DFT results

Q: What does MACE-MPA-0+D3(BJ) (machine-learned potential) give for Na₂Te (sodium telluride) [P6₃/mmc] (at 0.5 gigapascals)?
A: The shear modulus (Hill average) is 13.84 GPa, the Young's modulus (Hill average) is 36.05 GPa, the elastic constant C11 is 53.28 GPa, the elastic constant C12 is 35.76 GPa, the elastic constant C13 is 14.45 GPa and the elastic constant C33 is 44.78 GPa.

Task: estimate the MACE-MPA-0 (machine-learned potential) result for PbF₂ (lead fluoride) [Fm3̄m].
Answer: shear modulus (Hill average) 24.51 GPa, Young's modulus (Hill average) 65.08 GPa, elastic constant C11 101.5 GPa, elastic constant C12 43.81 GPa, elastic constant C44 21.97 GPa and Poisson's ratio (Hill average) 0.328
In the lab, PbF2 (Fm-3m) shows a shear modulus of 22.7 GPa (β), a Young's modulus of 60.6 GPa (β), a C11 of 88.8 GPa (cubic, single crystal, 300 K), a C12 of 47.2 GPa (cubic, single crystal, 300 K), a C44 of 24.54 GPa (cubic, single crystal, 300 K) and a Poisson's ratio of 0.33 (β).

Q: What does DFT-PBEsol give for MgCr₂O₄ (magnesium chromium oxide) [Fd3̄m] (remark: not the ground state)?
A: The shear modulus (Hill average) is 72.37 GPa, the Young's modulus (Hill average) is 192.3 GPa, the elastic constant C11 is 250.7 GPa, the elastic constant C12 is 155.9 GPa, the elastic constant C44 is 96.10 GPa and the largest spin moment on one atom is 2.835 μB.
When it is measured, the ordered moment is 2.63 μB (for Cr, 4.2 K).

Q: What does PET-OMat-S (machine-learned potential) give for CSi₉ [Cm]?
A: The shear modulus (Hill average) is 65.63 GPa, the Young's modulus (Hill average) is 160.8 GPa, the Poisson's ratio (Hill average) is 0.226, the Vickers hardness (empirical estimate) is 9.910 GPa, the longitudinal speed of sound in a polycrystal is 8.705 km/s and the transverse speed of sound in a polycrystal is 5.183 km/s.

Q: What does SevenNet-0 (machine-learned potential) give for MgCoO₂ (magnesium cobalt oxide) [P3m1]?
A: The shear modulus (Hill average) is 30.49 GPa, the Young's modulus (Hill average) is 84.21 GPa, the elastic constant C11 is 162.1 GPa, the elastic constant C12 is 101.5 GPa, the elastic constant C13 is 91.93 GPa and the elastic constant C33 is 167.3 GPa.

Q: What does PET-OMat-S (machine-learned potential) give for Fe₂CoNi intermetallic [P2/m]?
A: The shear modulus (Hill average) is 63.62 GPa, the Young's modulus (Hill average) is 170.8 GPa, the Poisson's ratio (Hill average) is 0.343, the longitudinal speed of sound in a polycrystal is 5.628 km/s, the transverse speed of sound in a polycrystal is 2.753 km/s and the elastic Debye temperature is 409.8 K.

Q: What does PBE+D3(BJ) give for Cd₂PCl [R3m] (lattice parameters set to Cd₂AsCl values)?
A: The shear modulus (Hill average) is 9.45 GPa, the Young's modulus (Hill average) is 25.08 GPa, the elastic constant C11 is 51.86 GPa, the elastic constant C12 is 29.27 GPa, the elastic constant C13 is 10.31 GPa and the elastic constant C33 is 30.31 GPa.

Q: What does PET-OMAD-S+D3(BJ) (machine-learned potential) give for Hf₂Si₃C₅ [P3m1]?
A: The shear modulus (Hill average) is 47.66 GPa, the Young's modulus (Hill average) is 131.5 GPa, the elastic constant C11 is 333.2 GPa, the elastic constant C12 is 99.01 GPa, the elastic constant C13 is 96.29 GPa and the elastic constant C33 is 388.8 GPa.

Q: What does SevenNet-l3i5 (machine-learned potential) give for Cs₃BrI₂ [I4/mmm]?
A: The shear modulus (Hill average) is 2.50 GPa, the Young's modulus (Hill average) is 6.77 GPa, the elastic constant C11 is 10.98 GPa, the elastic constant C12 is 9.34 GPa, the elastic constant C13 is 2.26 GPa and the elastic constant C33 is 18.83 GPa.

Q: What does MACE-MPA-0 (machine-learned potential) give for rock salt SnS [Fm3̄m]?
A: The shear modulus (Hill average) is 21.04 GPa, the Young's modulus (Hill average) is 56.29 GPa, the elastic constant C11 is 117.5 GPa, the elastic constant C12 is 28.10 GPa, the elastic constant C44 is 12.01 GPa and the Poisson's ratio (Hill average) is 0.338.
Experiment gives SnS (Pnma) a shear modulus of 14.5 GPa (ultrasonic pulse echo), a Young's modulus of 39.6 GPa (ultrasonic pulse echo) and a Poisson's ratio of 0.37 (ultrasonic pulse echo).

Task: estimate the PET-OMAD-S (machine-learned potential) result for marcasite FeTe2 [Pnnm].
Answer: shear modulus (Hill average) 66.20 GPa, Young's modulus (Hill average) 163.5 GPa, Poisson's ratio (Hill average) 0.235, longitudinal speed of sound in a polycrystal 4.784 km/s, transverse speed of sound in a polycrystal 2.816 km/s and elastic Debye temperature 338.8 K

Q: What does DFT-PBE give for cubic GeTe [Fm-3m]?
A: The shear modulus (Hill average) is 41.78 GPa, the Young's modulus (Hill average) is 97.81 GPa, the elastic constant C11 is 149.6 GPa, the elastic constant C12 is -0.58 GPa and the elastic constant C44 is 27.60 GPa.
In experiments on GeTe (R3m), the shear modulus is 23.4 GPa (ultrasonic pulse-echo time of flight) and the Young's modulus is 50.9 GPa (resonant ultrasound spectroscopy at room temperature).

Q: What does PET-OMAD-S (machine-learned potential) give for Zr₂MoN₃ (zirconium molybdenum nitride) [P3̄m1]?
A: The shear modulus (Hill average) is 79.75 GPa, the Young's modulus (Hill average) is 217.5 GPa, the elastic constant C11 is 364.9 GPa, the elastic constant C12 is 248.2 GPa, the elastic constant C13 is 189.5 GPa and the elastic constant C33 is 407.3 GPa.

Task: estimate the DFT-PBEsol result for NbFeBi intermetallic [F4̄3m] (lattice parameters set to NbFeSb values).
Answer: shear modulus (Hill average) 75.85 GPa, Young's modulus (Hill average) 203.6 GPa, elastic constant C11 376.5 GPa, elastic constant C12 133.3 GPa and elastic constant C44 54.77 GPa

Task: estimate the PBEsol+U result for Cu₂S (copper sulfide) [Cmcm].
Answer: shear modulus (Hill average) 20.77 GPa, Young's modulus (Hill average) 55.05 GPa, Poisson's ratio (Hill average) 0.326, longitudinal speed of sound in a polycrystal 3.818 km/s and transverse speed of sound in a polycrystal 1.942 km/s

Q: What does EAM (force field) give for Fe4Co3 [R-3m]?
A: The shear modulus (Hill average) is 37.99 GPa, the Young's modulus (Hill average) is 104.3 GPa, the elastic constant C11 is 239.3 GPa, the elastic constant C12 is 103.9 GPa, the elastic constant C13 is 70.59 GPa and the elastic constant C33 is 257.7 GPa.